First-principles data

pyrochlore Bi2Sn2O7 (Fd-3m), +1% biaxial strain in the (110) plane; DFT (r2SCAN); conduction-band effective mass: 0.40 m₀
langasite-type SnGa5La3O14, -3% biaxial strain in the (0001) plane; DFT-PBEsol; volume: 12.7 Å³/atom; vs experiment: unstrained SnGa5La3O14 (P321): volume 13.19 Å³/atom (diffraction)
InSb3S2Te4 (Pm), -1% biaxial strain in the (001) plane; rev-vdW-DF2; volume: 29.6 Å³/atom
SnSiC4P8 (P-43m); DFT-PBEsol; density of states within about 0.4 eV of the Fermi energy: 0.622 states/eV per atom
RhZrLiGe (F-43m); PET-OMAD-S (machine-learned potential); softest optical mode frequency at q = 0 (negative if unstable): 171.6 1/cm
RbCsH2 (P4/mmm), +2.4% biaxial strain in the (110) plane, other dimensions held; PBEsol+D3(BJ); computed direct band gap: 2.746 eV
Al2Tl2SeS3 (C2/m); PET-OMAD-S (machine-learned potential); ΔE_f: -0.77 eV atom⁻¹
GaPdSc (P63/mmc); SevenNet-l3i5 (machine-learned potential); softest optical mode frequency at q = 0 (negative if unstable): -25.24 1/cm
titanium ditelluride (TiTe2) (P63mc); r²SCAN+D3(BJ); computed E_gap: 0.00 eV; vs experiment: TiTe2 (P-3m1): band gap 0 eV (metallic, no gap)
ZnGeO3 (R32); rigid-ion Morse (force field); elastic tensor component C44: 84.53 GPa; polycrystalline Poisson's ratio ν (Hill average): 0.293; polycrystalline longitudinal sound velocity: 7.118 km s⁻¹; transverse acoustic velocity v_T in polycrystalline form: 3.848 km s⁻¹; θ_D^el: 601.2 K
CrAgLiO4 (I-4); mBEEF; ΔE_f: -1.66 eV atom⁻¹
HT-TiPtGe (Pnma), -1.5% biaxial strain in the (001) plane; DFT-PBEsol; volume: 15.0 Å³/atom
BaAl2O4 (P6322), -1.2% uniaxial strain along [0001]; hybrid DFT (HSE06); conduction-band effective mass: 0.45 m₀
C6H16Al2Cl4N2 (P-1), at 0.5 GPa; HSE06+D3(BJ); computed direct band gap: 7.272 eV; directionally averaged hole effective mass (harmonic mean): 2.583 m₀
W5Ti (C2/m); DFT (r2SCAN); density of states within about 0.2 eV of the Fermi energy: 0.446 states/eV per atom; Voigt–Reuss–Hill shear modulus: 126.0 GPa; VRH-averaged elastic modulus E: 328.1 GPa; polycrystalline Poisson's ratio ν (Hill average): 0.302; polycrystalline longitudinal sound velocity: 5.125 km s⁻¹; transverse acoustic velocity v_T in polycrystalline form: 2.729 km s⁻¹
Cd4S2SeTe (P3m1); PET-MAD-S 1.6 (machine-learned potential) (remark: without LO-TO splitting); highest-frequency Γ mode without LO–TO splitting: 290 1/cm
Ge3Si3C2 (Pmm2), -2.4% uniaxial strain along [001]; DFT (r2SCAN); d_max from Si to its first coordination shell: 2.307 angstrom; average strain perpendicular to the loading direction: 0.689 %
AgGaSO (P1), P1 order with 60% unlike pairs; SevenNet-0 (machine-learned potential) (remark: doubtful: a label or description may not fit the structure that was computed); ΔE_f: -0.83 eV atom⁻¹
lithium hexafluorostannate (Li2SnF6) (R3); hybrid DFT (HSE06); ΔE_f: -2.83 eV atom⁻¹
Ag4SeF2 (I4/mmm); HLE17; conduction-band effective mass: 0.41 m₀
Ni6PtSn (P4/mmm); DFT (r2SCAN); magnetic moment per atom: 0.35 μB per atom
LaSi3 (Pm-3m); DFT (LDA); ΔE_f: -0.24 eV atom⁻¹
FeAgSrF6 (P-31c); DFT (r2SCAN); computed band gap on the k-point mesh, which may exceed the true gap (0 if below 0.1 eV): 1.59 eV
moncheite (platinum ditelluride); DFT (LDA); density of states within about 0.2 eV of the Fermi energy: 0.441 states/eV per atom; Fermi-surface average of v_F: 5.438 10⁵ m/s
AlB3N4 (Amm2); GFN1-xTB (tight binding); volume: 7.6 Å³/atom
CsRb3Cd4O2Te4 (P1); SevenNet-l3i5 (machine-learned potential); softest optical mode frequency at q = 0 (negative if unstable): 28.15 1/cm
LaIr2Zn2 (I4/mmm); vdW-DF2; density of states within about 0.2 eV of the Fermi energy: 0.502 states/eV per atom
VRu5ZrN7 (R3m); PBEsol+DMFT; max. long-lived d moment (PM state): 0.290 Bohr magnetons; maximum short-time (τ = 0) d-shell moment: 1.536 Bohr magnetons; quasiparticle mass enhancement factor m*/m_b: 1.294
Pd5Co (R32); LAK; density of states within about 0.2 eV of the Fermi energy: 0.964 states/eV per atom; spin polarization around the Fermi energy: -68.83 %; largest atomic spin magnetic moment: 2.411 Bohr magnetons
2H graphite (carbon), +1.5% uniaxial strain along [1-100]; DFT (LDA); energy relative to the unstrained structure: 5.300 meV per atom; uniaxial tensile stress (negative in compression): 16.05 GPa
Hf2Br5Cl (Amm2); vdW-DF3-opt2; volume: 28.9 Å³/atom
tin disulfide (SnS2) (R-3m), -1.2% uniaxial strain along [1-100]; B1WC; computed E_gap: 2.10 eV; vs experiment: unstrained SnS2 (CdI2 type, P-3m1): band gap 2.22 eV (single crystal, 300 K, indirect, allowed transitions, optical absorption)